At the HSE level, the hafnium molybdenum phosphide HfMo6P4 (P-6m2) (P = 1.5 GPa) shows a cell volume per atom of 14.4 Å^3/atom.
According to HSE06+D3(BJ), Sb (Imma) has a cell volume per atom of 28.3 Å^3/atom. In experiments on Sb (R-3m), the volume is 30.21 Å³/atom (299 K, diffraction).
At the MACE-MPA-0 (machine-learned potential) level, ordered Fe3Sn0.5Si0.5 (P4/mmm) (ε_[110] = +3.6%, uniaxial) shows an E_strain of 4.220 meV/atom and a uniaxial stress (+ tensile, − compressive) of 2.890 GPa.
According to GGA-PBEsol, In3AlN2Sb2 (Amm2) has a density of states within about 0.4 eV of the Fermi energy of 0.294 states/eV per atom.
At the PET-MAD-S 1.6 (machine-learned potential) level, In2PAs (P-6m2) shows a cell volume per atom of 22.2 Å^3/atom.
At the MACE-MPA-0 (machine-learned potential) level, NbW6 (C2/m) shows an enthalpy of formation of -0.04 eV per atom.
At the r²SCAN level, C4H7BrINSe2 (Cc) (on the lattice of C4H7BrINS2) shows a calculated direct gap E_g,dir of 2.570 eV.
At the r²SCAN+rVV10 level, the Mn-Fe-Pd-Ni compound MnFePdNi5 (Amm2) shows a cell volume per atom of 11.5 Å^3/atom.
According to r²SCAN+D3(BJ), the palladium niobium selenide PdNb2Se6 (C2/m) (biaxially strained by -0.5% in the (100) plane) has a density of states within about 0.2 eV of the Fermi energy of 0.152 states/eV per atom, an E_strain of 0.387 meV/atom and an average in-plane stress (tensile positive) of -0.577 GPa.
At the MACE-MPA-0 (machine-learned potential) level, SrAuAl (Pnma) shows a lowest Γ-point phonon frequency excluding acoustic modes (imaginary reported as negative) of 38.00 cm-1.
At the PET-MAD-S 1.6 (machine-learned potential) level, antiperovskite Ba3SnO (Pm-3m) (biaxially strained by +3% in the (001) plane) shows an E_strain of 13.92 meV/atom and an average in-plane stress (tensile positive) of 2.159 GPa.
According to WC, MgHg2ZnTe4 (R3m) has an average electron effective mass of 0.04 m_e.
At the HSE level, the Rh-Ni-Cu-Al compound Rh3Ni3Cu2Al8 (P4/mmm) shows a cell volume per atom of 12.7 Å^3/atom.
At the TASK level, CsCrSb2S7 (C2) (spins parallel) shows a total magnetic moment per atom of 0.27 μB/atom.
According to HSE, K2TiBr4I2 (C2/m) (at 1.5 GPa) has a cell parameter a of 13.06 Å, a unit-cell parameter b of 7.275 Å, a cell parameter along the c axis of 7.383 Å, a crystallographic density D_x of 4.001 g/cc, a mean distance to the closest neighbouring atom of 2.745 Å and a shortest bond length from I to its first coordination sphere of 2.747 Å.
According to r²SCAN, ordered Ga0.375Al0.625P0.125As0.875 (Pm) (same cell size and shape as In3Al5PAs7) has a calculated E_gap of 1.13 eV.